Calculated properties

| Formula | Symmetry | Case | Method | Result | experiment |
|---|---|---|---|---|---|
| Nb2Cr2CN | P4mm | (110) surface, 8.6 Å film | PBEsol | workfunction 4.2 eV | - |
| cassiterite (tin dioxide) | - | (1 0 0)-oriented surface, 11.9-Å-thick slab | r2SCAN | valence band maximum below the vacuum level 8.5 eV | SnO2 (rutile, P42/mnm): ionisation energy 8.5 eV |
| YNi5 | P6/mmm | neutral Ni vacancy (8-fold site), 36-atom cell, Ni-rich | SevenNet-0 (machine-learned potential) | E$_{form}$ 1.4 eV | - |
| orthorhombic Al4 O10 Ti1 Zr1 | Amm2 | - | r2SCAN | formation energy -3.3 eV/atom | - |
| NiAs-type ScTe | P63/mmc | (10-10) surface, 3.5 Å film | PBEsol | workfunction 3.8 eV | - |
| CrReO4 | P-43m | - | PBEsol+U | maximum site-projected spin moment 3.565 μB | CrReO4 (C2/m): ordered moment 1.91 μB (for Cr, 2 K, neutron powder diffraction) |
| tetragonal F2 Ta1 Te1 | P4/mmm | neutral Ta monovacancy ($\mathrm{V_{Ta}}$), 32-atom supercell, referenced to the pure elements | PET-MAD-S 1.6 (machine-learned potential) | E$_{form}$ -1.4 eV | - |
| trigonal Mo3 S6 Se2 Ta1 | P3m1 | neutral Mo monovacancy ($\mathrm{V_{Mo}}$) (site 3 of 3), simulation box of 36 atoms | PBE+D3(BJ) | average DOS within approximately ±0.4 eV of the Fermi level 0.394 states/eV per atom | - |